First-principles data

According to PBE0@PBE, zinc-blende aluminium phosphide has a computed direct gap E_g,dir of 4.640 eV. In experiments on it, the smallest direct gap is 3.62 eV (zincblende, 298 K).
According to DFT-r2SCAN, K1 O8 Rb2 Ta1 (I-42m) (remark: doubtful) has a direction-averaged hole mass m_h (harmonic mean) of 4.296 m₀.
According to DFT-PBEsol, half-Heusler ErNiSb (F-43m) ((001) biaxial strain, ε_∥ = -2.25%, ε_⊥ = 0) has a magnetization M of 0.95 Bohr magnetons per atom.
At the DFT-PBE level, epsilon-iron monosilicide shows a unit-cell edge length a of 4.464 angstrom, a theoretical density of 6.267 g/cm^3, an average nearest-neighbor distance of 2.286 angstrom, a minimum first-shell coordination distance d_min of Si of 2.286 angstrom and a longest Si bond length in the first coordination shell of 2.768 angstrom. Experiment gives it a = 4.482 Å and a density of 6.1 g/cm³ (300 K).
At the DFT-PBE level, κ-Co3AlC (Pm-3m) (remark: doubtful) shows a near-Fermi-level density of states (DOS, window half-width ≈ 0.2 eV) of 0.502 states/eV per atom.
At the HSE06@PBE level, zinc-blende ZnSe (F-43m) shows a computed direct gap E_g,dir of 2.294 eV. When ZnSe (F-43m) is measured, the band gap is 2.8 eV (0 K).
According to DFT-PBE, Ge1 O6 Si2 (C222) (-0.5% uniaxial deformation along [100]) has an average electron effective mass of 0.54 m₀.
At the PET-OMat-S (machine-learned potential) level, lanthanum disilicide (LaSi₂) (I4/mmm) shows a lowest zone-center optical phonon frequency (negative if imaginary) of 167.1 cm^-1.
At the DFT-r2SCAN level, LaNiGa2 (Cmmm) (+3.6% uniaxial strain along [010], other dimensions held) shows a near-Fermi-level density of states (DOS, window half-width ≈ 0.2 eV) of 0.630 states/eV per atom.
According to r2SCAN+rVV10, demicheleite-(Br) (bismuth sulfide bromide) (+3.6% [010] uniaxial strain, lateral dimensions fixed) (remark: doubtful) has a direction-averaged hole mass m_h (harmonic mean) of 1.188 m₀.
According to DFT-PBE, silicon dioxide (SiO₂) (Pna2₁) (ε_biax = -3% in the (001) plane) has an average electron effective mass of 0.54 m₀. Measurements on SiO2 (amorphous) find an electron mass of 0.5 m_e (film, tunnelling effective mass, thermally grown thin oxide, Fowler-Nordheim tunnelling).
At the DFT-r2SCAN level, Si2CGe (P-4m2) (-1% uniaxial strain along [110]) shows a unit-cell edge length a of 3.470 angstrom, a unit cell dimension c of 9.968 angstrom, a theoretical density of 3.897 g/cm^3, an average nearest-neighbor distance of 2.105 angstrom, a minimum first-shell coordination distance d_min of Ge of 2.286 angstrom and a longest Ge bond length in the first coordination shell of 2.300 angstrom.